DFT results

Li3Pm2DySe6 (No. 12) was studied in r2SCAN, where its ΔEf equals -1.94 eV per atom.
ScCoB4 (No. 55) was studied in r2SCAN, where its Sc 3d electron count per atom (filled states) equals 1.8, its barycentre of the filled part of the Sc 3d band referenced to the Fermi energy equals -3.78 eV, its Co 3d electron count per atom (filled states) equals 7.7, its barycentre of the filled part of the Co 3d band referenced to the Fermi energy equals -2.61 eV, its B 2p electron count per atom (filled states) equals 2.6 and its barycentre of the filled part of the B 2p band referenced to the Fermi energy equals -5.14 eV.
P15H (P-1) was studied in r²SCAN+rVV10, where its ΔE(VB1–VB2) equals 0.17 eV.
Within r2SCAN, BaVO2(SeO3)F (No. 61) is found to have an elastic constant C11 of 81.6 GPa, an elastic constant C12 of 24.9 GPa, an elastic constant C13 of 28.2 GPa, an elastic constant C22 of 79.3 GPa, an elastic constant C23 of 34.0 GPa and an elastic constant C33 of 59.3 GPa.
K3Mn4F12 (No. 229) was studied in r²SCAN+U, where its elastic constant C11 equals 125 GPa, its elastic constant C12 equals 57.4 GPa and its elastic constant C44 equals 29.4 GPa.
Ba2NiCu3Si2 (P3m1) was studied in r2SCAN, where its zz component of the Ni electric-field-gradient tensor in its principal axis system equals 4.83 ×10²¹ V/m², its quadrupole asymmetry parameter for nickel equals 0.00, its absolute value of eQV_zz/h at the nickel nucleus equals 18.9 MHz and its position of the highest-frequency peak in the nickel NQR spectrum equals 9.45 MHz.
Within r2SCAN, KBaInF6 (No. 163) is found to have an E above hull of 85 meV atom⁻¹, a crystal binding energy relative to isolated atoms of 4.47 eV per atom and a ρ_calc of 4.15 g/cc.
Within r2SCAN, Y3Ag4Zn2 (C2/m) is found to have an ε′(633 nm) of -12 and an optical dielectric constant (imaginary part, 633 nm) of 10.
Within r2SCAN, Ba2Ge3 (No. 63) is found to have a ρ_calc of 5.44 g/cc.
Sr3V2O3S4 (No. 173) was studied in r2SCAN, where its modulus of elasticity in shear equals 20.0 GPa, its modulus of elasticity equals 53.5 GPa, its Poisson's ratio equals 0.34, its ρ_calc equals 3.76 g/cc, its bulk modulus B equals 53.9 GPa and its universal anisotropy factor AU equals 0.37.
Within r2SCAN, Hf2Ni2Sb (P4/mbm) is found to have a ħω_p (intraband, unscreened) of 3.20 eV, a minimum Drude plasma frequency over polarization directions of 2.48 eV, a first (lowest) plasmon energy of 16.75 eV, an αs (opaque sample) of 42 %, a daylight transmission at 10 nm thickness of 22 % and a width of the energy range where the principal components of Re ε differ in sign of 0.00 eV.
BaSr3Zn3 (No. 166) was studied in r2SCAN, where its Ba 5p electron count per atom (filled states) equals 6.0, its barycentre of the filled part of the Ba 5p band referenced to the Fermi energy equals -14.46 eV, its Zn 3d electron count per atom (filled states) equals 10 and its barycentre of the filled part of the Zn 3d band referenced to the Fermi energy equals -7.43 eV.
Within HSE06, Na3MnCr2O6 (No. 12) is found to have a maximum absolute local magnetic moment on Mn (atomic-sphere integration) of 3.38 μB and a maximum absolute local magnetic moment on Cr (atomic-sphere integration) of 2.45 μB.
CsNpSeS (No. 164) was studied in r²SCAN+rVV10, where its magnetic moment on the selenium atom equals -0.04 μB and its magnetic moment on the sulfur atom equals -0.04 μB.
CuCoMnSe3 (P21/m) was studied in r²SCAN+rVV10, where its bulk resistivity times mean free path along the axis where the product is largest equals 174 ×10⁻¹⁶ Ω m² and its degree of spin polarization of the current equals 22 %.
Within r²SCAN+rVV10, K2ZnBr4 (P21/m) is found to have a bulk-to-shear modulus ratio of 3.00, a longitudinal wave speed cL of 2.46 km s⁻¹, a vt of 1.18 km s⁻¹, an average sound velocity of 1.33 km s⁻¹, a Debye temperature (ΘD) of 124 K and a theoretical minimum κL of 0.27 W m-1 K-1.
Within r2SCAN, Gd5O4(TeO3)2I3 (No. 12) is found to have a separation of the two highest valence bands in the VBM spin channel of 0.22 eV.
Measurements on Y2O3 (Ia-3) find a volume of 14.87 Å³/atom (diffraction). Within r2SCAN, yttrium oxide (No. 167) is found to have a volume of 14.6 A^3/atom.
NiPt6Au (No. 123) was studied in r2SCAN, where its Ni 3d contribution to N(EF) in states per eV per Ni atom equals 1.16, its Pt 5d contribution to N(EF) in states per eV per Pt atom equals 0.94 and its Au 5d contribution to N(EF) in states per eV per Au atom equals 0.23.
Within r²SCAN+rVV10, AlSnS2 (P3m1) is found to have a volume of 20.7 A^3/atom.
Y2NiSn3 (Cm) was studied in r2SCAN, where its reflectivity at 450 nm equals 52 %, its reflectivity at 550 nm equals 54 %, its reflectivity at 633 nm equals 55 % and its reflectivity at 650 nm equals 54 %.
Within r2SCAN, Ag5VO4F2 (No. 38) is found to have a F 2p electron count per atom (filled states) of 5.7 and a VBM-referenced center of mass of the occupied F 2p partial DOS of -3.92 eV.
Within r²SCAN+U shifted to the HSE06 gap, Cs2NaMnF6 (No. 12) is found to have a direct absorption edge (α = 1 μm⁻¹) of 5.45 eV, a computed optical absorption onset relative to Eg of 1.97 eV, a direct absorption edge (α = 10 μm⁻¹) of 6.88 eV, a direct absorption coefficient at 589 nm of 0.00 per μm and a photovoltaic efficiency limit of a 0.5 μm film from direct optical transitions of 0.2 %.
LaMgON (No. 29) was studied in r2SCAN, where its conduction-band density-of-states effective mass equals 1.9 m_e, its NC (300 K) equals 6.6e+19 cm^-3, its energy difference between the first and second conduction bands equals 0.29 eV, its mh* equals 0.97 m_e, its DOS effective mass m*_DOS (holes) equals 1.8 m_e and its valence band effective density of states Nv at 300 K equals 6.3e+19 cm^-3.
barium hexafluorogermanate (No. 148) was studied in r2SCAN, where its bulk-to-shear modulus ratio equals 1.61, its longitudinal wave speed cL equals 4.07 km s⁻¹, its vt equals 2.37 km s⁻¹, its average sound velocity equals 2.63 km s⁻¹, its Debye temperature (ΘD) equals 328 K and its theoretical minimum κL equals 0.86 W m-1 K-1.
RbFeTiS3 (Cmcm) was studied in r2SCAN, where its ΔEf equals -1.31 eV per atom.
Sr5Pd2 (No. 15) was studied in r2SCAN, where its bulk resistivity times mean free path along the axis where the product is largest equals 55.7 ×10⁻¹⁶ Ω m².
SrRhAgGe (No. 129) was studied in r2SCAN, where its ε′(633 nm) equals -4.6 and its optical dielectric constant (imaginary part, 633 nm) equals 13.
Ac2AuAs2O (No. 12) was studied in r2SCAN, where its E above hull equals 0.0 meV atom⁻¹, its crystal binding energy relative to isolated atoms equals 5.08 eV per atom, its ρ_calc equals 9.27 g/cc and its ΔHf (incl. SOC) equals -1.903 eV per atom.
Pt6AuZn (No. 123) was studied in r2SCAN, where its elastic constant C11 equals 287 GPa, its elastic constant C12 equals 219 GPa, its elastic constant C13 equals 205 GPa, its elastic constant C33 equals 298 GPa, its elastic constant C44 equals 62.5 GPa and its elastic constant C66 equals 89.2 GPa.
PdCu4Ge (No. 12) was studied in r2SCAN, where its volume equals 12.7 A^3/atom.
Pd4In (C2/m) was studied in r2SCAN, where its interband ε2 at 0.5 eV equals 66, its interband ε2 at 0.75 eV equals 60, its interband ε2 at 1 eV equals 45, its interband ε2 at 1.25 eV equals 32, its interband ε2 at 1.5 eV equals 25 and its interband ε2 at 2 eV equals 16.